Calculated properties

With MS2, we obtain for perovskite SmScO3 a C33 of 298 GPa, a C44 of 87.0 GPa and a C66 of 104 GPa.
In the lab, GdAg2 (I4/mmm) shows a = 3.728, c = 9.296 Å (MoSi2 type, X-ray diffraction). With PBE0, we obtain for GdAg2 (I4/mmm, #139) an a-axis length of 3.778 Å and a lattice constant c of 9.331 Å.
Calculations on CdCl2-type MnCl2 with PBE yield a computed minimum vertical gap between the valence and conduction bands of 2.23 eV.
With r²SCAN, we obtain for chalcopyrite ZnGeP2 (I-42d, #122) a shear modulus (isotropic average) of 55.4 GPa, an E (polycrystalline average) of 136 GPa, an isotropic Poisson's ratio of 0.231, a C11 of 136 GPa, a C12 of 57.5 GPa and a C13 of 59.6 GPa.
Calculations on pyrophanite (MnTiO3) (R-3) (on the r2SCAN+U structure) with G₀W₀@HSE06 with spin-orbit coupling yield a computed band gap of 4.2 eV.
With LAK, we obtain for Ba2InSbSe5 (Cmc21) (on the r2SCAN+rVV10 structure) a computed minimum vertical gap between the valence and conduction bands of 1.88 eV.
Calculations on K2Mg(CO3)2 (R-3m) with revTPSS yield a formation enthalpy of -1.9 eV atom⁻¹.
In the lab, Al (Fm-3m) shows a bulk modulus of 70 GPa. Calculations on Al (Fm-3m) with MS2 yield a K_0 of 83 GPa.
In the lab, NbCr2 (Fd-3m) shows a volume of 14.13 Å³/atom (diffraction). With r²SCAN0, we obtain for C15 NbCr2 (Fd-3m, #227) a volume of 16 Å³/atom.
In experiments on HoAu3 (Pmmn), the volume is 19.13 Å³/atom (diffraction). Calculations on HoAu3 (Pmmn, #59) with vdW-DF-cx yield a volume of 19 Å³/atom.
With r²SCAN+D3, we obtain for CuCrO2 (R-3m) (remark: the highest of several in any direction; with HSE06's ε∞) a zone-centre longitudinal optic mode frequency of 779 cm^-1.
As measured, CdTe (F-43m) has a C44 of 19.9 GPa (cubic, single crystal). Calculations on zinc-blende CdTe with revPBE yield a C33 of 42.3 GPa, a C44 of 17.9 GPa and a C66 of 17.9 GPa.
As measured, NdPt2 (Fd-3m) has a volume of 18.98 Å³/atom (diffraction). Calculations on NdPt2 (Fd-3m) with vdW-DF-cx yield a volume of 19 Å³/atom.
In the lab, HfPd3 (P63/mmc) shows a formation enthalpy of -354 kJ/mol (powder, direct synthesis calorimetry). Calculations on Ni3Ti-type HfPd3 with revTPSS yield a formation enthalpy of -0.9 eV atom⁻¹.
Calculations on Sc3CrO6 (R-3, #148) with HSEsol yield a formation enthalpy of -3.5 eV atom⁻¹.
When SrSiO3 (C2/c) is measured, the volume is 14.87 Å³/atom (293 K, diffraction). Calculations on alpha-SrSiO3 (C2/c) with B3LYP yield a volume of 15 Å³/atom.
Experiment gives CuGaSe2 (I-42d) a band gap of 1.7 eV (chalcopyrite, direct). With DD-r²SCANH with spin-orbit coupling, we obtain for chalcopyrite CuGaSe2 (on the r2SCAN structure) a computed band gap of 1.2 eV.
Measurements on HoMnO3 (P63cm) find a volume of 12.43 Å³/atom (diffraction). Calculations on HoMnO3 (P6_3cm, #185) with PBEsol yield a volume of 12 Å³/atom.
Measurements on BaPd2As2 (I4/mmm) find a = 4.486, c = 10.315 Å (high-temperature form, ThCr2Si2 type). Calculations on ThCr2Si2-type BaPd2As2 with BLYP yield an a-axis length of 4.591 Å and a lattice constant c of 11.498 Å.
Experiment gives YbTe (Fm-3m) a = 6.359 Å. With r²SCAN, we obtain for YbTe (Fm-3m) an a-axis length of 6.271 Å.
Experimentally, CsBa2SnS4Cl (P21/c) has a volume of 30.44 Å³/atom (153 K, diffraction). Calculations on CsBa2SnS4Cl (P2_1/c, #14) with BLYP yield a volume of 34 Å³/atom.
In experiments on AuCl3 (P21/c), a = 6.57, b = 11.04, c = 6.44 Å (X-ray cell quoted from Acta Cryst. 11, on the paper's own axes). Calculations on AuCl3 (P2_1/c, #14) with LDA yield an a-axis length of 6.133 Å, a b of 10.660 Å, a lattice constant c of 6.429 Å and a β of 115.16 degrees.
As measured, CoCO3 (R-3c) has a bulk modulus of 125 GPa (calcite structure, powder, 300 K, high-pressure energy-dispersive XRD). Calculations on CoCO3 (R-3c, #167) with HSE06+D3 (remark: D3 may have made this false) yield a K_0 of 136 GPa.
In the lab, Co2Al5 (P63/mmc) shows a formation enthalpy of -70 kcal/mol (298 K). With vdW-DF2, we obtain for Co2Al5 (P63/mmc) a formation enthalpy of -0.5 eV atom⁻¹.